First-principles data

TiGe (space group P4/nmm) / MACE-MPA-0 (machine-learned potential) / atomic volume 16.4 Å³/atom
In (space group I4/mmm) / r2SCAN (remark: doubtful: it relaxed to a cell whose proportions differ from the given one's by over 8%) / atomic volume 26.6 Å³/atom; vs experiment: volume 25.49 Å³/atom (diffraction)
BN (space group Fmm2) / r2SCAN+rVV10 / atomic volume 8.9 Å³/atom; vs experiment: BN (F-43m): volume 5.91 Å³/atom (diffraction)
SnSSe (space group P-3m1), -0.8% biaxial strain parallel to (0001) / LDA / atomic volume 22.8 Å³/atom
In2CTe (space group R3m), -1% biaxial strain parallel to (0001) / MACE-MPA-0 (machine-learned potential) / atomic volume 24.8 Å³/atom
BaSrH4 (space group P4/mmm) / TPSS / atomic volume 18.8 Å³/atom
LiInSe2 (space group P3m1) / PBE+D3(BJ) / atomic volume 25.5 Å³/atom
Zn5S3Se2 (space group I-4m2) / PET-OMAD-S (machine-learned potential) / atomic volume 20.4 Å³/atom
GaCuCl4 (space group Cmmm), at 6 gigapascals / CHGNet 0.3.0 (machine-learned potential) / atomic volume 19.1 Å³/atom; vs experiment: GaCuCl4 (P-42c) at ambient pressure: volume 24.90 Å³/atom (288 K, diffraction)
Pd4Se (space group P-421c), under uniaxial strain of +1% in the [001] direction / r2SCAN / atomic volume 15.9 Å³/atom
Nb2NPO (space group P2/m) / PBE / atomic volume 17.9 Å³/atom
CdI2-type PdTe2, at 1.5 gigapascals / PBEsol / atomic volume 23.4 Å³/atom; vs experiment: PdTe2 (P-3m1) at ambient pressure: volume 23.90 Å³/atom (113 K, diffraction)